DFT results

formula, space group, system, experimental value, functional, volume [Å³ per atom]
Mg₅Zr₃, I4/mmm, (001) plane strained biaxially by -4.5%, -, r2SCAN, 21.2
In₃Ga₂N₂Sb₃, C2, -, -, r2SCAN, 23.4
MgPbZn2Se2S2, Cm, -, -, HSE06, 23.4
Sr₂Ni₆Sn, C2/m, -, -, HSE06, 16.8
Pb₅SnS₃Te₃, P3m1, -, -, PBEsol, 29.0
Ga₃BP₄, Amm2, -, -, LDA, 17.4
C₂H₆O₆, P2₁/c, under 6 GPa, "C2H6O6 (P21/c) at ambient pressure: volume 8.75 Å³/atom (100 K, diffraction)", r2SCAN+D3(BJ), 6.8
Rb₃Cs₃Cd₆AsP₅, P31m, uniaxial [11̄00] strain of -1.5%, -, HSE06, 31.9
In₂Al₃AsBi₄, R3m, -, -, r2SCAN-L, 32.8
CrNi₆Sn, P4/mmm, -, -, r2SCAN, 11.8
Fe₂Co₂Cu₅Au₃, Cm, -, -, r2SCAN, 13.2
ReHfSe₄, Cmmm, -, -, rMS-RPBEl, 23.6
La₂Cu₆Ga, P3̄m1, -, -, PBEsol, 16.7
Re₃S₃Se₂Te, Cm, -, -, rev-vdW-DF2, 19.9
NaBaTiBiO6, F-43m, +1% biaxial strain in the (001) plane, -, PBEsol, 13.4
Rh₈FeCo, Cmmm, -, -, MACE-MPA-0 (machine-learned potential), 13.8